Computed values

Pd₆MnNiS₈ [No. 10], uniaxial [100] strain of +1%, laterally clamped
functional: BEEF-vdW
magnetic moment: 0.23 Bohr magnetons per atom

CoMn7 [Fm-3m]
functional: DFT-HSE06
remark: not the ground state; doubtful
νH: 0.282
longitudinal sound velocity vl (polycrystalline): 7.546 km s⁻¹
transverse acoustic velocity vT in polycrystalline form: 4.160 km s⁻¹
ΘD (elastic): 636.6 K

chalcopyrite CuBSe₂, under 6 GPa pressure
functional: PET-OMAD-S (machine-learned potential)
mean atomic volume: 15.7 Å3/atom

Ta₅Mo₃N₈ [No. 38]
functional: DFT-PBEsol
ΘD (elastic): 577.0 K

InGa2Al4N7 [R3m]
functional: DFT-PBEsol
ΔEf: -0.98 eV atom⁻¹

As₂SO₂ [No. 5], (001)-plane biaxial strain: +4.5%, cell clamped out of plane
functional: r2SCAN+D3(BJ)
direction-averaged hole mass mh (harmonic mean): 1.110 mₑ
energy relative to the unstrained structure: 17.32 meV atom⁻¹
mean biaxial stress (tension positive): 3.057 GPa

Ni₄InSn₂Sb [No. 25]
functional: DFT-r2SCAN
calculated E_gap: 0.00 eV

SrRhO₆I [No. 149]
functional: SevenNet-0+D3(BJ) (machine-learned potential)
lowest Γ-point phonon frequency excluding acoustic modes (imaginary reported as negative): 112.9 1/cm

FeGaO4 [P21/c], on the lattice of RuGaO4
functional: DFT-r2SCAN
DOS within ~0.4 eV of EF: 0.187 states/eV per atom
spin polarization near the Fermi level: -24.29 %
largest atomic spin magnetic moment: 2.555 μ_B

Sn₃InN₂ [No. 194], under 16 GPa pressure
functional: DFT-PBEsol
mean atomic volume: 15.6 Å3/atom

C₅FeO₅ [No. 15], +1.2% (100) biaxial strain
functional: rVV10
mean atomic volume: 15.4 Å3/atom
expt.: unstrained C5FeO5 (C2/c): volume 16.01 Å³/atom (diffraction)

Cs₃TaSe₄ [No. 121]
functional: DFT-HSE06
calculated E_gap: 3.15 eV

Lu₂TaNbN₄O₂ [No. 6]
functional: LAK
electron effective mass: 1.61 mₑ

Pb₂SiTeSe₃ [No. 11]
functional: DFT-r2SCAN
mean distance d_avg of the 11 nearest atoms from the Pb site: 3.508 Å

Cs₂CuAsCl₆ [No. 225]
functional: DFT-PBEsol
calculated minimum vertical band gap: 1.548 eV

Hg₃Ag [No. 25], in the Au₃Ag lattice
functional: HISS
remark: doubtful
Fermi velocity averaged over the Fermi surface: 12.69 10⁵ m/s